| Compound | Space group | System | measured | Method | Remark | Result |
|---|---|---|---|---|---|---|
| HfN | P6₃/mmc, No. 194 | -2.25% uniaxial strain along [0001] | - | GW (G0W0 from PBE) | - | DOS within ~0.2 eV of EF 0.213 states/eV per atom |
| RuPt₃ | P4/nmm, No. 129 | - | - | HSE06 | - | computed bandgap 0.00 eV |
| VCo₄Ga₃ | Cmcm, No. 63 | at 5 GPa | - | PBEsol | - | V/N 11.2 Å³ per atom |
| MoP₂ | P6/mmm, No. 191 | - | - | PBEsol | - | DOS within ~0.2 eV of EF 0.662 states/eV per atom |
| NaGeP | R3m, No. 160 | - | - | RPA@r²SCAN | - | heat of formation -0.37 eV per atom |
| Mo₃PbO₈ | Immm, No. 71 | - | - | SCAN+rVV10 | - | DOS within ~0.4 eV of EF 0.264 states/eV per atom; spin polarisation in the vicinity of the Fermi level 82.95 %; maximum local spin moment 1.512 Bohr magnetons |
| C₃₄H₂₀F₄O₂ | P-1, No. 2 | at 4.5 GPa | - | r²SCAN+D3(BJ) | without LO-TO splitting | top zone-centre optical mode 3272 cm-1 |
| BaSBr | C2/m | - | - | PET-MAD-S 1.6 (machine-learned potential) | - | V/N 34.2 Å³ per atom |
| MgZrIrRh | P-42m, No. 111 | - | - | HSE06 | - | V/N 16.1 Å³ per atom |
| K3BiAs6Se12 | P-3 | +2% uniaxial strain along [1-100] | unstrained K3BiAs6Se12 (P-3): a = 9.748, c = 7.652 Å (single crystal) | r2SCAN | - | unit-cell parameter c 7.830 angstrom; ρ_calc 4.283 g/cm^3; average nearest-neighbor distance 2.561 angstrom; minimum first-shell distance around K 3.291 angstrom; longest K–neighbour distance in the first coordination sphere 4.136 angstrom; mean lateral strain ε_lat -0.418 % |
| Nb₂CS₂ | R-3m, No. 166 | +1.6% uniaxial strain along [11-20] | - | r²SCAN+rVV10 | - | DOS within ~0.2 eV of EF 0.315 states/eV per atom |
| CdS | P3m1, No. 156 | - | CdS (P63mc): band gap = 2.4 eV (bulk) | r²SCAN0 | - | computed bandgap 3.06 eV |
| Ag₅Au₂ | I4/mmm, No. 139 | - | - | r2SCAN | - | bulk modulus B 115 GPa |
| CuInSb | I4mm | on the lattice of AgInSb | - | r²SCAN+SOC | - | DOS within ~0.2 eV of EF 0.446 states/eV per atom |
| NbW₇ | P4/mmm, No. 123 | +1.2% uniaxial strain along [110] | - | GFN1-xTB (tight binding) | - | strain energy 2.231 meV/atom; uniaxial normal stress (compression negative) 3.366 GPa |
| SrS3 | Aea2 | +2.4% biaxial strain in the (001) plane | - | B3LYP | - | computed direct band gap 2.600 eV |